First-principles data

Within SevenNet-0 (machine-learned potential), Cd3 Ga2 O8 Si1 (Cm, No. 8) is found to have a lowest zone-centre optic mode frequency (negative when imaginary) of -289.4 cm-1. Within HSE06@PBE, periclase (MgO) is found to have a computed E_gap of 6.63 eV. Measurements on it find a band gap of 8.0 eV (probably optical gap). O4 Ti1 Zr1 (Pc, No. 7) (fixed HfZrO₄ cell) was studied in HSE06 hybrid DFT, where its computed lowest direct bandgap equals 4.441 eV. Measurements on unstrained O4 Ti1 Zr1 (alloy, Pbcn) find a band gap of 3.65 eV (diffuse reflectance at room temperature). Within DFT (PBE), Hg1 Mg2 S2 Se1 (Cm, No. 8) is found to have an electron effective mass m* of 0.19 m_0. rock-salt InN (Fm-3m, No. 225) was studied in SevenNet-0 (machine-learned potential), where its V/N equals 13.1 Å³/atom. In the lab, InN (P63mc) shows a volume of 15.39 Å³/atom (diffraction). Within rVV10, BaSnBr4 (P4/nmm) is found to have an electron effective mass m* of 0.56 m_0. zircon LuVO₄ was studied in PET-OMAD-S (machine-learned potential), where its V/N equals 12.9 Å³/atom. Experimentally, it has a volume of 12.80 Å³/atom (298 K, diffraction). Within DFT (PBEsol), Sn3Ge3N8 (R3) (-2.4% biaxial strain in the (0001) plane) is found to have a length of lattice vector a of 9.816 angstrom, a cell parameter along the c axis of 6.316 angstrom, a ρ_calc of 6.485 g/cm³, a mean distance to the closest neighbouring atom of 1.887 angstrom, a smallest first-neighbour distance of tin of 1.984 angstrom and a longest Sn bond length in the first coordination shell of 2.035 angstrom. Hg1 Mg2 Se1 Te2 (P3m1, No. 156) (fixed Cd₂HgSeTe₂ cell) was studied in HSEsol, where its computed lowest direct bandgap equals 1.246 eV. Cu9 Ni1 Pt2 (P4/mmm, No. 123) (shear strain of +1.2% between the [001] and [100] directions) was studied in PET-OMAD-S (machine-learned potential), where its strain energy per atom equals 0.488 meV per atom and its shear stress τ equals 1.093 GPa. hexagonal-diamond Ge was studied in DFT-LDA (remark: doubtful), where its c44 equals 43.24 GPa, its Poisson's ratio (Voigt–Reuss–Hill average) equals 0.222, its Vickers hardness predicted by an empirical model equals 7.573 GPa, its longitudinal acoustic velocity (polycrystalline average) equals 5.041 km/s, its transverse acoustic velocity vT in polycrystalline form equals 3.012 km/s and its θD from elastic constants equals 355.2 K. Experiment gives Ge (Fd-3m) a Poisson's ratio of 0.28, a longitudinal speed of sound of 5400 m/s (low frequency), a transverse speed of sound of 3.1 km/s (293 K) and a Debye temperature of 366 K. Experiment gives Ge (diamond, Fd-3m) a Knoop hardness of 780 kgf/mm² (300 K). Within PET-OMAD-S (machine-learned potential), Ge7 Si1 (P3m1, No. 156) (under uniaxial strain of -2.25% in the [11-20] direction, other dimensions fixed) is found to have a strain energy per atom of 4.800 meV per atom and a uniaxial normal stress (compression negative) of -3.080 GPa. Nb1 O4 Sc1 (Cmmm, No. 65) (uniaxial [010] strain of +3%) was studied in DFT (PBE), where its strain energy per atom equals 7.403 meV per atom and its uniaxial normal stress (compression negative) equals 6.388 GPa. Within DFT (PBE), As1 Nb1 (I4₁md, No. 109) (-1.2% biaxial strain parallel to (001)) is found to have a strain energy per atom of 4.994 meV per atom and a half-trace of the in-plane stress tensor (compression negative) of -3.737 GPa. Within DFT-LDA, zinc-blende GeC (F-43m) (+3% biaxial strain in the (001) plane) is found to have a computed lowest direct bandgap of 2.861 eV. Within TPSS, BaB2ZrO6 (R-3) is found to have a computed lowest direct bandgap of 4.554 eV. A sheet of Ge2MoCrSe6 was studied in DFT (PBE) (remark: not the ground state), where its ionisation energy equals 5.16 eV. Within DFT (PBEsol), Au1 Co3 Sn4 (C2/m, No. 12) is found to have a formation enthalpy of -0.12 eV atom⁻¹. Within MACE-MPA-0 (machine-learned potential), C1 Cr1 N1 Ti1 (Cm, No. 8) is found to have a G_VRH of 130.7 GPa, a polycrystalline Young's modulus (Hill) of 329.4 GPa, a Poisson's ratio (Voigt–Reuss–Hill average) of 0.261, a longitudinal acoustic velocity (polycrystalline average) of 8.220 km/s, a transverse acoustic velocity vT in polycrystalline form of 4.677 km/s and a θD from elastic constants of 751.2 K. hexagonal close-packed Ru was studied in DFT (PBEsol), where its bulk elastic modulus equals 346 GPa. When it is measured, the bulk modulus is 320.8 GPa (hcp). Br1 Ga2 P1 (P3m1, No. 156) (fixed Ga₂PCl cell) was studied in MS2, where its DOS within ~0.4 eV of EF equals 0.149 states/eV per atom. Within SevenNet-0 (machine-learned potential), Ge1 O6 Sn1 Zn2 (R3, No. 146) (-1.5% biaxial strain parallel to (10-10)) is found to have a V/N of 10.6 Å³/atom. S3 Te1 Ti1 W1 (P3m1, No. 156) was studied in PBE+D3(BJ), where its V/N equals 19.2 Å³/atom. Within DFT (PBEsol), PbHf3C3Sn (P3m1) (at 6 GPa) is found to have a DOS within ~0.2 eV of EF of 0.225 states/eV per atom. Cd1 S2 Zn1 (Cm, No. 8) (shear strain of +1.8% between the [100] and [010] directions) was studied in DFT (PBEsol), where its mean distance to the closest neighbouring atom equals 2.374 angstrom, its smallest first-neighbour distance of zinc equals 2.308 angstrom and its longest Zn bond length in the first coordination shell equals 2.372 angstrom. Within DFT (PBE), Cs2PtC2 (P-3m1) (+3% uniaxial strain along [0001]) is found to have a strain energy per atom of 18.83 meV per atom and a uniaxial normal stress (compression negative) of 6.357 GPa. Ga2AlN3 (P3m1) (+3% uniaxial strain along [11-20], other dimensions held) was studied in B3LYP, where its computed E_gap equals 3.99 eV. Measurements on Ga2AlN3 (alloy, P63mc) find a band gap of 4.09 eV (film, photoluminescence peak). Within CHGNet 0.3.0 (machine-learned potential), WC-type TaN (+0.5% biaxial strain parallel to (0001)) is found to have a strain energy per atom of 0.500 meV per atom and a half-trace of the in-plane stress tensor (compression negative) of 1.267 GPa. Within PET-OMAD-S (machine-learned potential), Ge1 Si3 Ti4 (P2/m, No. 10) is found to have a lowest zone-centre optic mode frequency (negative when imaginary) of 17.59 cm-1. Within DFT (PBE), rutile ZnF₂ (+2.4% biaxial strain parallel to (001)) is found to have a V/N of 12.6 Å³/atom. Measurements on unstrained ZnF2 (P42/mnm) find a volume of 11.56 Å³/atom (293 K, diffraction). Within DFT (PBEsol), Hg5 Se1 Te4 (I-4, No. 82) is found to have a formation enthalpy of -0.15 eV atom⁻¹. Si2 Th3 (P4/mbm, No. 127) (-1% biaxial strain parallel to (100)) was studied in r2SCAN meta-GGA, where its DOS within ~0.2 eV of EF equals 0.767 states/eV per atom, its strain energy per atom equals 2.712 meV per atom and its half-trace of the in-plane stress tensor (compression negative) equals -1.827 GPa.